Calculated properties

Li2TaNbO6 (space group Pmm2) by MACE-MPA-0 (machine-learned potential) => incompressibility 101 GPa
AuBiAsCl (space group R3m) by MACE-MPA-0 (machine-learned potential) (remark: doubtful: it relaxed to a cell whose proportions differ from the given one's by over 8%) => incompressibility 21 GPa
WRuSi (space group P-62m) by PET-OMat-S (machine-learned potential) => incompressibility 258 GPa
CaB6 (space group Pm-3m), on the lattice of YB6 by DFT-PBE => incompressibility 170 GPa [experiment: unstrained CaB6 (Pm-3m): bulk modulus = 170 GPa (powder, synchrotron XRD in a diamond anvil cell at room temperature)]
HgZnS2 (space group P63mc) by DFT (LDA) => incompressibility 73 GPa
Al3P2As (space group Imm2) by PBEsol+D3 => incompressibility 82 GPa
Mn2Au3Ni3 (space group P-4m2) by MACE-MPA-0 (machine-learned potential) => incompressibility 148 GPa
Ba2ZrNbO6 (space group Fm-3m) by SevenNet-l3i5 (machine-learned potential) => incompressibility 155 GPa